Crystal  Symmetry  Case  Theory  Remark  Result  experimental value
cubic LaBi3Al4O12  No. 229  -  TPSS  doubtful  electron effective mass m* 0.37 m_e  -
orthorhombic WPt  No. 51  (001) facet, 10.0 Å thick film  rev-vdW-DF2  -  average DOS within approximately ±0.2 eV of the Fermi level 0.819 states/eV per atom  -
LiBi  P4/mmm  (110) surface, 14.2 Å film  r2SCAN+D3(BJ)  -  average DOS within approximately ±0.2 eV of the Fermi level 0.397 states/eV per atom  -
Mg2SnS3  Immm  (010) surface, 5.5 Å film  GGA-PBEsol  -  calculated bandgap energy 2.02 eV  -
BaSrTi2O6  Pm  neutral O interstitial, 30-atom cell  HSE06 hybrid DFT  -  calculated largest spacing between adjacent energy levels near the Fermi level 3.435 eV; calculated energy gap between occupied and unoccupied states 3.435 eV  Ba0.5Sr0.5TiO3 (alloy, Pm-3m): optical gap 3.2 eV (film, spin-coated at 8000 rpm on Si, annealed at 850 C, Tauc plot from reflectance)
cubic ordered Sn0.375Si0.125Ge0.5  No. 215  Sb_Sn defect, substituted fraction x = 1/12  DFT-LDA  doubtful  average DOS within approximately ±0.4 eV of the Fermi level 0.147 states/eV per atom  -
orthorhombic ordered AgCl0.6Br0.4  No. 71  (100) facet, 5.9 Å thick film  SevenNet-0 (machine-learned potential)  -  surface energy σ 0.26 J/m²  -
monoclinic CoAuSb4  No. 10  -  GGA-PBE  -  average DOS within approximately ±0.2 eV of the Fermi level 0.420 states/eV per atom  -
wurtzite AlN  P63mc  (11-20) surface, 4.7 Å film  HSE03  -  calculated bandgap energy 2.95 eV  bulk AlN (adamantine, P63mc): band gap 6.2 eV (300 K)
ScLuAl2O6  P-3m1  Cl substituting for O (site 1 of 3), 1 in 18  GGA-PBEsol  doubtful: it includes the strain energy of another functional's geometry  ΔE_sub 5.54 eV  -
omega-phase titanium  -  (11-20) facet, 9.1 Å thick film  DFT-LDA  -  vacuum work function 4.35 eV  Ti (P63/mmc): work function 4.33 eV
Ga3PAs2  Imm2  (100) surface, 4.0 Å film  PBE+D3  -  EA 3.66 eV  -
Ag2TaNbO6  R-3  (11-20) surface, 5.5 Å film  MACE-MPA-0 (machine-learned potential)  -  surface energy σ 0.39 J/m²  -
rutile vanadium dioxide  No. 136  (001) facet, 7.1 Å thick film  GGA-PBE  -  average DOS within approximately ±0.2 eV of the Fermi level 0.452 states/eV per atom; spin polarisation near the Fermi level 95.28 %; maximum atom-resolved spin moment 0.990 Bohr magnetons  -
monoclinic Pt2Ni3Cu  No. 10  -  DFT-LDA  -  atomic volume 11.9 Å^3/atom  -
trigonal Al4N3P  No. 156  -  r2SCAN meta-GGA  -  average DOS within approximately ±0.2 eV of the Fermi level 0.035 states/eV per atom  -